First-principles data

HgAgTeI (P2$_1$2$_1$2$_1$) was studied in r²SCAN+rVV10, where its heat of formation equals -0.21 eV per atom.
Within r2SCAN, chalcopyrite copper indium disulfide (I$\bar{4}$2d) is found to have a heat of formation of -0.64 eV per atom. In the lab, it shows a formation enthalpy of -221.7 kJ/mol.
Hf$_7$Sn$_2$N$_6$ (hafnium tin nitride) (P$\bar{6}$m2) was studied in r2SCAN, where its heat of formation equals -1.52 eV per atom.
Within r2SCAN, ordered Ba$_{0.25}$Sr$_{0.75}$BeF$_4$ (P1) is found to have a heat of formation of -3.92 eV per atom.
HfSi$_5$N$_8$ (Pnma) was studied in HSE06, where its heat of formation equals -1.24 eV per atom.
Within r2SCAN, Li$_2$CdSnS$_4$ (lithium cadmium tin sulfide) (Pmn2$_1$) is found to have a heat of formation of -1.02 eV per atom.
ZrIn3 (I4/mmm) was studied in r2SCAN, where its heat of formation equals -0.34 eV per atom.
Y$_6$MoO$_{12}$ (yttrium molybdenum oxide) (R$\bar{3}$) was studied in HSE06, where its heat of formation equals -3.38 eV per atom.